Simulation summary

Within vdW-DF2, Y₂LuAlO (space group P4/mmm) (at a pressure of 5 GPa) is found to have an electronic DOS in a window of about ±0.2 eV centered on the Fermi energy of 0.618 states/eV per atom.
Within mBEEF, Ta₅Fe (space group P4/mmm) (+1.2% (100) biaxial strain) is found to have a magnetic moment of 0.10 μ_B/atom.
GaSiO₃ (space group P3̄1m) (shear strain of +0.75% between the [0001] and [112̄0] directions) was studied in BEEF-vdW, where its E(ε) − E(0) equals 0.099 meV per atom and its τ_shear equals 0.341 GPa.
Within vdW-DF2, Re₃Se₄Te₂ (space group P3̄m1) is found to have an electronic DOS in a window of about ±0.2 eV centered on the Fermi energy of 1.063 states/eV per atom.
Within DFT-PBEsol, Ni2CuAl (space group P4/mmm) is found to have a minimum optical phonon frequency ω_min at the Γ point (imaginary modes negative) of 185.7 cm⁻¹, a phonon-limited basal-plane resistivity at 300 K of 10.85 μΩ cm, a c-axis ρe-ph at 300 K of 6.327 μΩ cm, a λ of 0.110 and an electron MFP at 300 K of 21.69 nm.
Within r²SCAN+rVV10, MnCuSe₂ (space group P4̄m2) is found to have a K0 of 30 GPa.
CsClF₆ (space group R3̄m) was studied in PET-MAD-S 1.6+D3(BJ) (machine-learned potential), where its minimum optical phonon frequency ω_min at the Γ point (imaginary modes negative) equals 53.05 cm⁻¹.
Within DFT-HSE06, tetragonal perovskite SRO (space group I4/mcm) (-1% (110) biaxial strain) is found to have an electronic DOS in a window of about ±0.2 eV centered on the Fermi energy of 0.137 states/eV per atom, a spin polarization near EF of -100 %, a largest local magnetic moment (spin contribution) of 1.253 Bohr magnetons, an E(ε) − E(0) of 1.797 meV per atom and an average in-plane stress (σxx + σyy)/2 (tensile > 0) of -4.730 GPa. When unstrained SrRuO3 (Pnma) is measured, the ordered moment is 1.4 μB (for Ru, neutron powder diffraction).
NaLi₃B₂F₁₀ (space group C2/m) was studied in DFT-r2SCAN, where its average high-frequency dielectric constant equals 1.806 and its mean long-wavelength refractive index equals 1.344.
WC-type molybdenum phosphide was studied in r²SCAN+rVV10, where its formation energy from the elements equals -0.73 eV per atom.
Within DFT-r2SCAN, Cs₂SrSn₂Se₂S₂ (space group C2/m) (remark: doubtful: the cell and its end members may not have kept one structure) is found to have a ΔE_mix vs. C2/m Cs₂SrSn₂Se₄ and C2/m Cs₂SrSn₂S₄ of -2.283 meV per atom.
Ti₆AgSb₂ (space group P6̄2m) was studied in PET-OMAD-S (machine-learned potential), where its elastic stiffness constant C44 equals 65.96 GPa, its Poisson's ratio (Voigt–Reuss–Hill average) equals 0.328, its aggregate compressional wave velocity VP equals 5.255 km s⁻¹, its polycrystalline shear wave velocity equals 2.660 km s⁻¹ and its θD^el equals 339.6 K.
TaSiBi (space group P4/nmm) was studied in DFT-PBEsol, where its D_calc equals 12.07 g/cm^3, its average distance from each atom to its closest neighbor equals 2.729 Å, its a equals 3.713 Å, its cell parameter along the c axis equals 8.338 Å and its mean Bi-site bond distance (CN = 9) equals 3.139 Å.
HfGe₂TiO₈ (space group Imm2) was studied in DFT-r2SCAN, where its minimum optical phonon frequency ω_min at the Γ point (imaginary modes negative) equals 46.63 cm⁻¹.
Within DFT-r2SCAN, WMo2 (space group Cmme) is found to have a computed band-gap energy of 0.00 eV.
PtCu₃ (space group Cmmm) was studied in PET-OMAD-S (machine-learned potential), where its average volume per atom equals 12.4 A^3/atom.
Mo₂CuAl (space group P4/mmm) was studied in SOGGA11, where its average volume per atom equals 14.7 A^3/atom.
Within r²SCAN+D3(BJ), Ti₃Te₂ (space group I4/mmm) is found to have a minimum optical phonon frequency ω_min at the Γ point (imaginary modes negative) of 64.50 cm⁻¹.
Within r²SCAN+D3(BJ)-ATM, BaAgAsO₄ (space group Cmcm) is found to have a harmonic average of the effective mass of holes over crystal directions of 1.576 m_0.
Within DFT-r2SCAN, Cs2AgTlCl4F2 (space group I4/mmm) is found to have an average volume per atom of 26.4 A^3/atom.
TiRuPdGa (space group I4̄m2) was studied in DFT-HSE06, where its θD^el equals 427.7 K.
BaAl2O4 (space group P6322) was studied in B3LYP+SOC, where its minimum optical phonon frequency ω_min at the Γ point (imaginary modes negative) equals 45.28 cm⁻¹.
zinc-blende aluminum phosphide (space group F4̄3m) (uniaxial strain ε = +2.4% along [111]) was studied in GFN1-xTB (tight binding), where its average volume per atom equals 21.8 A^3/atom.
BaFe2PAs (space group I4mm) (-0.75% uniaxial strain along [100]) was studied in PET-OMat-S (machine-learned potential) (remark: without LO-TO splitting), where its highest phonon wavenumber at q = 0 (without LO–TO splitting) equals 400 cm⁻¹.
Within DFT-r2SCAN, Ni₅CuAl₄ (space group P4/mmm) is found to have a formation energy from the elements of -0.55 eV per atom.
ZrZnSn₂ (space group P4/mmm) was studied in DFT-PBEsol, where its average volume per atom equals 20.6 A^3/atom.
Within DFT-r2SCAN, Sr4SSe3 (space group Cmmm) is found to have an average volume per atom of 30.0 A^3/atom.
CdHgSeTe (space group R3m) (+2% biaxial strain in the (0001) plane) was studied in DFT-r2SCAN, where its strain perpendicular to the (0001) plane equals -1.668 %.
Pr₂CuNi₃B₄ (space group C222) was studied in PET-OMat-S (machine-learned potential), where its modulus of rigidity (Hill average) equals 59.81 GPa, its VRH-averaged elastic modulus E equals 153.7 GPa, its Poisson's ratio (Voigt–Reuss–Hill average) equals 0.285, its aggregate compressional wave velocity VP equals 5.298 km s⁻¹, its polycrystalline shear wave velocity equals 2.907 km s⁻¹ and its θD^el equals 407.8 K.
TiTa₂Ru₅Al₂ (space group P4/mmm) was studied in MACE-MPA-0 (machine-learned potential) (remark: without LO-TO splitting), where its highest phonon wavenumber at q = 0 (without LO–TO splitting) equals 352 cm⁻¹.
Within DFT-PBEsol, AgAlSiO4 (space group I-4) is found to have an elastic stiffness constant C33 of 117.2 GPa, an elastic stiffness constant C44 of 36.17 GPa, a Poisson's ratio (Voigt–Reuss–Hill average) of 0.338, an aggregate compressional wave velocity VP of 5.670 km s⁻¹, a polycrystalline shear wave velocity of 2.808 km s⁻¹ and a θD^el of 394.8 K.
AlFeB₂O₆ (space group R3̄) was studied in DFT-HSE06 (remark: not the ground state), where its D_calc equals 3.948 g/cm^3, its average distance from each atom to its closest neighbor equals 1.495 Å, its a equals 4.540 Å, its cell parameter along the c axis equals 14.17 Å and its mean Al-site bond distance (CN = 6) equals 1.919 Å.